Cs3Cu3Sb2 (space group R-3m); r2SCAN+rVV10; calculated band gap: 1.51 eV
Pd5CuBi4 (space group Pmm2), non-spin-polarized; r²SCAN; B_0: 104 GPa
antiperovskite K3OI; AFQMC on cohesion (against r2SCAN+rVV10); AFQMC correction to E_coh: -0.06 eV atom⁻¹
CaRh2PdB2 (space group Cmmm); r²SCAN; volume per atom: 13.3 Å³ per atom
MnVO4 (space group Cmmm); r2SCAN+U; energy advantage of parallel spin alignment over the best alternative arrangement: 10.5 meV per magnetic atom
rock salt ErS; r²SCAN (remark: 4f moments left out); net spin moment: 0.00 μB per atom
Li2FeCrO4 (space group I-4m2); r2SCAN+U; volume per atom: 8.7 Å³ per atom
Mn6Be7 (space group I4/mmm); r²SCAN; net spin moment: 0.00 μB per atom
CaMgSi (space group Pnma); PBE; G: 40 GPa; modulus of elasticity: 95 GPa
Li5BC2 (space group R-3m); r²SCAN; volume per atom: 9.0 Å³ per atom
EuMg2H6 (space group P4/mmm), U: 5, valence: 2; r2SCAN+U, with Eu²⁺ and U = 5 eV; E_g (r2SCAN+U, 4f electrons included): 1.48 eV
CdMn2O4 (space group I4_1/amd), double counting: following, kelvin: 600; PBEsol+DMFT at 600 K, paramagnetic; E_g (DMFT, paramagnetic): 2.1 eV; DMFT long-time local moment along one axis in the paramagnetic state, maximum over sites: 3.9 μ_B; largest instantaneous local magnetic moment along one axis from DMFT: 3.99 μ_B
Bi2Si2O7 (space group C2/m); r²SCAN; net spin moment: 0.00 μB per atom
In4Sb3P (space group Pmm2); HSE06; calculated band gap: 0.27 eV
V2MoB6 (space group P6/mmm); r²SCAN; ΔH_f: -0.60 eV atom⁻¹
CrIr (space group P6_3/mmc); r²SCAN; maximum local magnetic moment: 2.74 μ_B; spontaneous magnetization: 0.00 T; abs(P(E_F)): 0.0 %; energy advantage of parallel spin alignment over the best alternative arrangement: -356 meV per magnetic atom
ZnHfN2 (space group I-42d); r²SCAN; volume per atom: 13.4 Å³ per atom
Rb2OsTaO6 (space group R-3m); a learned potential, which relaxed it where DFT didn't; volume of the structure optimised with an ML potential alone: 14.05 Å³ per atom; MLIP formation energy of the MLIP-relaxed structure: -2.045 eV atom⁻¹; MLIP hull distance at the MLIP-optimized geometry: 46 meV atom⁻¹
HgIn2Te4 (space group I-42m); r2SCAN+rVV10; B_0: 30 GPa; vs observed: bulk modulus 29.9 GPa (defect stannite, single crystal, ultrasonic pulse superposition)
KN3 (space group R-3m); r2SCAN+rVV10; volume per atom: 16.0 Å³ per atom; vs observed: KN3 (I4/mcm): volume 16.62 Å³/atom (diffraction)
Bi2O2IBr (space group P4/nmm); HSE06+D3; decomposition energy (negative if stable): 1 meV atom⁻¹
Cs3Co2O5 (space group P2_1); r2SCAN+U; density: 4.91 g cm⁻³; decomposition energy (negative if stable): 31 meV atom⁻¹
Ca2Pt9Be4B2 (space group P6/mmm); PBE; ΔH_f: -0.67 eV atom⁻¹
Mg19Al6O28 (space group R-3m); r2SCANh; ΔH_f: -3.06 eV atom⁻¹